{"formula": "hexagonal CsSnSb", "sg": "#186", "xc": "optPBE-vdW", "lowest optical phonon at the zone centre (negative if imaginary) [cm⁻¹]": 33.08}
{"formula": "orthorhombic AlAsO₄", "sg": "#20", "xc": "MS2", "formation energy [eV per atom]": -2.13, "measured": "AlAsO4 (P3121): formation enthalpy -1431.1 kJ/mol (298.15 K)"}
{"formula": "rhombohedral Sc₂Te₂S", "sg": "#166", "xc": "optB88-vdW", "remark": "doubtful: it includes the strain energy of another functional's geometry", "formation energy [eV per atom]": -1.56}
{"formula": "tetragonal MnPd₃Zn₄", "sg": "#123", "case": "+2% biaxial (001) strain at constant perpendicular cell length", "xc": "GGA-PBEsol", "magnetic moment [μB per atom]": 0.38}
{"formula": "RbCaSbBr6", "sg": "P312", "xc": "AM05", "calculated band gap [eV]": 3.05}
{"formula": "bcc Nb", "case": "under uniaxial strain of -1% in the [001] direction", "xc": "SevenNet-l3i5 (machine-learned potential)", "energy relative to the unstrained cell [meV/atom]": 0.637, "uniaxial stress, positive in tension [GPa]": -1.114}
{"formula": "orthorhombic Ni₃Co₃Ga₂", "sg": "#47", "xc": "GGA-PBEsol", "density of states within about 0.2 eV of the Fermi level [states/eV per atom]": 1.097, "spin polarisation near the Fermi level [%]": -70.62, "shear modulus (Hill average) [GPa]": 72.55, "Young's modulus (Hill average) [GPa]": 194.8, "largest spin moment on one atom [μB]": 1.462, "Poisson's ratio (Hill average)": 0.343}
{"formula": "Ca3SiO", "sg": "Imma", "case": "-1.5% biaxial strain in the (010) plane", "xc": "r²SCAN", "lattice constant a [Å]": 6.551, "lattice constant b [Å]": 9.470, "lattice constant c [Å]": 6.576, "density [g/cm³]": 2.676, "mean distance to the nearest neighbour [Å]": 2.487, "shortest distance from Si to its first shell of neighbours [Å]": 3.076, "measured": "Ca3SiO (Imma): a = 6.668, b = 9.43, c = 6.668 Å (single crystal, 295 K, single-crystal XRD, on the paper's own axes)"}
{"formula": "GeHfO3", "sg": "R3m", "xc": "GGA-PBEsol", "volume [Å³ per atom]": 13.8}
{"formula": "Fe5GaSi2", "sg": "I4/mmm", "xc": "GGA-PBEsol", "lowest optical phonon at the zone centre (negative if imaginary) [cm⁻¹]": 158.2}
{"formula": "CoCuBi", "sg": "F-43m", "xc": "HSEsol", "calculated band gap [eV]": 0.00}
{"formula": "orthorhombic TaNi₃AlGa", "sg": "#47", "xc": "r²SCAN", "lattice constant a [Å]": 2.854, "lattice constant b [Å]": 5.643, "lattice constant c [Å]": 9.341, "density [g/cm³]": 10.02, "mean distance to the nearest neighbour [Å]": 2.491}
{"formula": "tetragonal Cs₂RhBr₅", "sg": "#123", "xc": "r²SCAN", "remark": "doubtful", "density of states within about 0.2 eV of the Fermi level [states/eV per atom]": 1.089}
{"formula": "orthorhombic Sr₇In₃O₂", "sg": "#65", "case": "under uniaxial strain of +2% in the [100] direction", "xc": "MACE-MPA-0 (machine-learned potential)", "energy relative to the unstrained cell [meV/atom]": 1.554, "uniaxial stress, positive in tension [GPa]": 0.851}
{"formula": "W3Mo2Ru5", "sg": "P4/mmm", "xc": "GGA-PBEsol", "remark": "without LO-TO splitting", "highest zone-center phonon [cm⁻¹]": 216}
{"formula": "monoclinic C₆Cl₂N₂S₄", "sg": "#14", "case": "+2.4% biaxial (001) strain at constant perpendicular cell length", "xc": "LDA", "calculated band gap [eV]": 0.97}
{"formula": "Sr3Zn4Si2", "sg": "C2/m", "case": "+2.25% biaxial strain in the (001) plane", "xc": "GGA-PBEsol", "density of states within about 0.2 eV of the Fermi level [states/eV per atom]": 0.446, "energy relative to the unstrained cell [meV/atom]": 7.492, "mean in-plane stress, positive in tension [GPa]": 2.317}
{"formula": "orthorhombic Mg₂SnSiN₄", "sg": "#39", "xc": "HSE", "volume [Å³ per atom]": 12.2}
{"formula": "tetragonal YTaO₄", "sg": "#115", "case": "at 7.5 GPa", "xc": "SevenNet-0 (machine-learned potential)", "remark": "without LO-TO splitting", "highest zone-center phonon [cm⁻¹]": 707, "measured": "YTaO4 (M fergusonite (monoclinic)) at ambient pressure: highest zone-centre phonon 825 cm⁻¹ (Raman-active modes only, Raman spectroscopy)"}
{"formula": "β′-MoO3", "sg": "P21/c", "case": "at 3 GPa", "xc": "r²SCAN", "calculated smallest direct gap [eV]": 2.188, "measured": "MoO3 (orthorhombic alpha-MoO3, Pnma): smallest direct gap 3.2 eV (nanostructure, diffuse reflectance spectroscopy)"}
{"formula": "Cd3PtGa3Ge2", "sg": "P-62m", "xc": "SCAN+rVV10", "remark": "doubtful", "density of states within about 0.2 eV of the Fermi level [states/eV per atom]": 0.409}
{"formula": "trigonal WTiCo₈Al₂", "sg": "#156", "xc": "LDA", "remark": "doubtful: it includes the strain energy of another functional's geometry", "formation energy [eV per atom]": -0.27}
{"formula": "tetragonal Cd₄GeSTe₄", "sg": "#107", "xc": "SevenNet-0 (machine-learned potential)", "lowest optical phonon at the zone centre (negative if imaginary) [cm⁻¹]": -73.42}
{"formula": "orthorhombic CaSnN₂", "sg": "#59", "xc": "HSE", "calculated smallest direct gap [eV]": 2.013, "measured": "CaSnN2 (R-3m): band gap 2.3 eV (UV-vis diffuse reflectance)"}